Calculated properties

| formula | space group | system | functional | V/N [Å³/atom] | experiment |
|---|---|---|---|---|---|
| Zr-Nb-Mo compound Zr2NbMo3 | R-3m, No. 166 | - | r2SCAN meta-GGA | 18.7 | - |
| Au-Sn compound AuSn | P-6m2, No. 187 | - | LAK | 26.7 | AuSn (P63/mmc): volume 22.35 Å³/atom (diffraction) |
| Ir-Zn-Zr compound Ir2ZnZr | I4/mmm, No. 139 | - | N12 | 15.5 | - |
| Mo-Ni compound MoNi2 | P6/mmm, No. 191 | - | PET-OMAD-S (machine-learned potential) | 11.9 | - |
| TaC | P-62m | - | optB86b-vdW | 12.1 | TaC (Fm-3m): volume 11.04 Å³/atom (diffraction) |
| Cd4SSe2Te | P2/m | - | r2SCAN meta-GGA | 23.6 | - |
| Al3AsSb2 | I-4m2, No. 119 | -1.5% strain applied along the [001] axis | r2SCAN+rVV10 | 26.9 | - |
| lead mercury zinc sulfide (PbHg3ZnS5) | R3m, No. 160 | - | HSE06 hybrid DFT | 26.3 | - |
| Sr2OI2 | Ibam, No. 72 | -1% (100) biaxial strain | SCAN+rVV10 | 31.4 | unstrained Sr2OI2 (Ibam): volume 31.09 Å³/atom (173 K, diffraction) |
| tetragonal LaVO4 | I41/amd, No. 141 | - | DFT (PBEsol) | 15.0 | LaVO4 (P21/c): volume 13.91 Å³/atom (diffraction) |
| ordered InP0.2Sb0.8 | R3m, No. 160 | +3% (0001) biaxial strain | DFT (PBEsol) | 34.1 | - |
| Pt-Ag-Zn compound PtAgZn2 | Fm-3m, No. 225 | - | HSE06 hybrid DFT | 15.0 | - |
| Nb-Ru-Au compound Nb6RuAu | Pm-3, No. 200 | - | BLYP | 18.3 | - |
| MgCu2SnTeSe3 | Cm, No. 8 | - | MACE-MPA-0 (machine-learned potential) | 26.1 | - |
| BaAlGeF | P4/nmm | - | DFT-LDA | 20.9 | - |
| Zn3AsBrCl2 | Pm, No. 6 | - | WC | 25.3 | - |
| GaP | P42/mnm | - | DFT (PBEsol) | 21.2 | GaP (F-43m): volume 20.24 Å³/atom (diffraction) |
| Rb4K4SeS3 | Pm, No. 6 | - | r2SCAN+D3(BJ)-ATM | 32.6 | - |
| GaTaO4 | Cmmm | +3% uniaxial strain along [010] | vdW-DF2 | 12.1 | - |
| TaVNi6 | Cmmm | +2% uniaxial strain along [100] | DFT (PBEsol) | 11.5 | - |
| MgZnTe2 | P-4m2 | - | PET-OMAD-S+D3(BJ) (machine-learned potential) | 29.4 | - |
| Rh-Cd-Au-Zn compound Rh2Cd3AuZn6 | I4mm, No. 107 | - | DFT (PBEsol) | 15.5 | - |
| CuGe2As3 | Imm2, No. 44 | - | DFT (PBEsol) | 21.9 | - |
| Pb3S2Se | C2/c, No. 15 | -1.6% (001) biaxial strain | DFT-LDA | 25.6 | - |